DFT results

Experimentally, Y2O3 (Ia-3) has a = 10.604 Å (bixbyite).
Task: estimate the HSE06+D3 result for cubic Y2O3 (Ia-3, #206).
Answer: cell length a 10.508 Å